DFT results

Task: estimate the M06-SX result for intermetallic MgZrPdHg (space group F-43m).
Answer: DOS near E_F (about ±0.2 eV) 0.356 states/eV per atom and average electron speed at the Fermi level 7.292 10⁵ m/s

Task: estimate the r²SCAN result for Sc4SnSe3 (scandium tin selenide) (space group Cmmm).
Answer: DOS near E_F (about ±0.2 eV) 0.451 states/eV per atom, Hill-averaged shear modulus G_H 47.87 GPa, VRH Young's modulus 119.2 GPa, Poisson's ratio from the Hill-averaged bulk and shear moduli 0.245, longitudinal wave speed c_L in a polycrystal 5.265 km/s and transverse elastic wave velocity in the polycrystal 3.058 km/s

Task: estimate the r²SCAN result for V3FeAl2C2 (vanadium iron aluminum carbide) (space group P3m1) (+1% biaxial strain in the (0001) plane).
Answer: DOS near E_F (about ±0.2 eV) 0.438 states/eV per atom, spin polarisation in the vicinity of the Fermi level -25.11 %, largest atomic spin magnetic moment 1.959 μB, strain energy 2.308 meV atom⁻¹ and average in-plane stress (σ_xx + σ_yy)/2 (tensile > 0) 3.346 GPa

Q: What does rVV10 give for Fe2Ga2S5 (iron gallium sulfide) (space group P-3m1) (remark: not the ground state)?
A: The DOS near E_F (about ±0.2 eV) is 0.841 states/eV per atom, the spin polarisation in the vicinity of the Fermi level is -63.13 % and the largest atomic spin magnetic moment is 3.206 μB.

Q: What does r2SCAN+rVV10 give for NbSn2SSe5 (space group P3m1) (at 6 GPa)?
A: The DOS near E_F (about ±0.2 eV) is 0.237 states/eV per atom.

In experiments on FeTe (P4/nmm), the ordered moment is 2.3 μB (for Fe, approximate).
Task: estimate the OFR2 result for iron telluride (FeTe) (space group P63/mmc).
Answer: DOS near E_F (about ±0.2 eV) 0.882 states/eV per atom, average electron speed at the Fermi level 2.832 10⁵ m/s, spin polarisation in the vicinity of the Fermi level -28.64 % and largest atomic spin magnetic moment 1.918 μB

Q: What does GGA-PBEsol give for intermetallic Ru3NiAl4 (space group Cmmm) (+1.6% uniaxial strain along [001], other dimensions held)?
A: The DOS near E_F (about ±0.2 eV) is 0.539 states/eV per atom, the strain energy is 3.079 meV atom⁻¹ and the uniaxial stress (+ tensile, − compressive) is 4.896 GPa.

Task: estimate the r²SCAN result for intermetallic PtAg3 (space group Pm-3m) (+3.6% shear strain between [001] and [110]).
Answer: DOS near E_F (about ±0.2 eV) 0.244 states/eV per atom, average electron speed at the Fermi level 9.838 10⁵ m/s, strain energy 3.506 meV atom⁻¹ and σ_shear 2.034 GPa

Measurements on CrRhAs (P-62m) find an ordered moment of 2.21 μB (for Cr, 3.5 K, neutron powder diffraction).
Q: What does SOGGA11 give for CrRhAs (space group P-62m) (spins parallel)?
A: The DOS near E_F (about ±0.2 eV) is 0.795 states/eV per atom, the spin polarisation in the vicinity of the Fermi level is 46.79 % and the largest atomic spin magnetic moment is 3.367 μB.

Task: estimate the mBEEF result for intermetallic Pt2Cu2Mn (space group R-3m) (on the lattice of Pt2Cu2Al).
Answer: DOS near E_F (about ±0.2 eV) 0.592 states/eV per atom, spin polarisation in the vicinity of the Fermi level -24.51 % and largest atomic spin magnetic moment 3.803 μB

Task: estimate the GGA-PBEsol result for IrCo2GeSi2 (space group Amm2).
Answer: DOS near E_F (about ±0.2 eV) 0.618 states/eV per atom, spin polarisation in the vicinity of the Fermi level -22.53 % and largest atomic spin magnetic moment 0.224 μB

Task: estimate the HSE result for L12 PdCu3.
Answer: DOS near E_F (about ±0.2 eV) 0.266 states/eV per atom and average electron speed at the Fermi level 9.916 10⁵ m/s

Task: estimate the DFT-LDA result for HfNbF6 (hafnium niobium fluoride) (space group Fm-3m) (-1% biaxial strain in the (111) plane).
Answer: DOS near E_F (about ±0.2 eV) 1.262 states/eV per atom

Q: What does HSE give for Rh2Al2Si (rhodium aluminum silicide) (space group P-3m1) (on the lattice of Co2Al2Si)?
A: The DOS near E_F (about ±0.2 eV) is 0.266 states/eV per atom, the Hill-averaged shear modulus G_H is 113.9 GPa, the VRH Young's modulus is 308.7 GPa, the second-order elastic constant C11 is 497.7 GPa, the second-order elastic constant C12 is 310.0 GPa and the second-order elastic constant C13 is 256.1 GPa.

Q: What does GAM give for intermetallic Ru4Ni5 (space group I4/mmm)?
A: The DOS near E_F (about ±0.2 eV) is 1.637 states/eV per atom.

Task: estimate the r²SCAN result for intermetallic Y3Ni2Cu3 (space group P-62m).
Answer: DOS near E_F (about ±0.2 eV) 0.585 states/eV per atom

Task: estimate the HISS result for intermetallic TaCuAl (space group Imma).
Answer: DOS near E_F (about ±0.2 eV) 0.386 states/eV per atom, Hill-averaged shear modulus G_H 122.1 GPa, VRH Young's modulus 299.2 GPa, Poisson's ratio from the Hill-averaged bulk and shear moduli 0.225, longitudinal wave speed c_L in a polycrystal 5.737 km/s and transverse elastic wave velocity in the polycrystal 3.416 km/s

Q: What does GGA-PBEsol give for intermetallic Ir2CoAl3 (space group P4/mmm)?
A: The DOS near E_F (about ±0.2 eV) is 0.263 states/eV per atom, the spin polarisation in the vicinity of the Fermi level is 4.69 %, the Hill-averaged shear modulus G_H is 130.6 GPa, the VRH Young's modulus is 329.2 GPa, the second-order elastic constant C11 is 382.2 GPa and the second-order elastic constant C12 is 149.8 GPa.

Task: estimate the vdW-DF-cx result for intermetallic TaWRhNi5 (space group Amm2).
Answer: DOS near E_F (about ±0.2 eV) 0.691 states/eV per atom

Q: What does GGA-PBEsol give for TiAl5TaRe2 (space group Cm) (on the lattice of TiAl5TaMn2)?
A: The DOS near E_F (about ±0.2 eV) is 0.500 states/eV per atom.

Task: estimate the GGA-PBEsol result for Ti3MoCo2Si3 (titanium molybdenum cobalt silicide) (space group Amm2).
Answer: DOS near E_F (about ±0.2 eV) 0.566 states/eV per atom

Task: estimate the optB88-vdW result for B2 IrAl (space group Pm-3m) (+0.75% biaxial strain in the (111) plane) (remark: doubtful).
Answer: DOS near E_F (about ±0.2 eV) 0.402 states/eV per atom and average electron speed at the Fermi level 3.653 10⁵ m/s

Q: What does r²SCAN give for Au2AsSe (space group R-3m) (on the lattice of Au2SbSe)?
A: The DOS near E_F (about ±0.2 eV) is 0.470 states/eV per atom and the average electron speed at the Fermi level is 7.672 10⁵ m/s.

Task: estimate the vdW-DF result for In5N4P (space group R3m).
Answer: DOS near E_F (about ±0.2 eV) 0.067 states/eV per atom

Q: What does SCAN+rVV10 give for intermetallic NiRuCu3 (space group Imm2) (+3.38% shear strain between [010] and [100])?
A: The DOS near E_F (about ±0.2 eV) is 0.870 states/eV per atom.

Task: estimate the rMS-RPBEl result for intermetallic Cu2NiSn (space group P4/mmm) (-3% uniaxial strain along [110]).
Answer: DOS near E_F (about ±0.2 eV) 0.416 states/eV per atom, average electron speed at the Fermi level 7.370 10⁵ m/s and uniaxial stress (+ tensile, − compressive) -6.753 GPa

Task: estimate the r²SCAN result for intermetallic Co3Al2 (space group P4/mmm) (remark: doubtful).
Answer: DOS near E_F (about ±0.2 eV) 0.497 states/eV per atom and spin polarisation in the vicinity of the Fermi level -37.20 %

Task: estimate the DFT-LDA result for TiW2Al6 (space group C222) (at 6 GPa).
Answer: DOS near E_F (about ±0.2 eV) 0.790 states/eV per atom

Task: estimate the HSE result for Ni3Bi (space group I4/mmm) (remark: doubtful: it relaxed to a cell whose proportions differ from the given one's by over 8%).
Answer: DOS near E_F (about ±0.2 eV) 0.507 states/eV per atom, average electron speed at the Fermi level 6.691 10⁵ m/s, second-order elastic constant C11 206.0 GPa, second-order elastic constant C12 105.0 GPa, second-order elastic constant C13 163.9 GPa and second-order elastic constant C33 162.3 GPa

Task: estimate the MGGAC result for intermetallic NiPt6In (space group P4/mmm) (-1% biaxial strain in the (100) plane).
Answer: DOS near E_F (about ±0.2 eV) 1.146 states/eV per atom

Task: estimate the MS1 result for Zr5Al2B3 (zirconium aluminum boride) (space group R-3m).
Answer: DOS near E_F (about ±0.2 eV) 0.574 states/eV per atom

Task: estimate the BLYP result for intermetallic Mn3CuAl4 (space group Pmmm) (-2.4% biaxial strain in the (001) plane).
Answer: DOS near E_F (about ±0.2 eV) 0.775 states/eV per atom, spin polarisation in the vicinity of the Fermi level -52.35 % and largest atomic spin magnetic moment 1.792 μB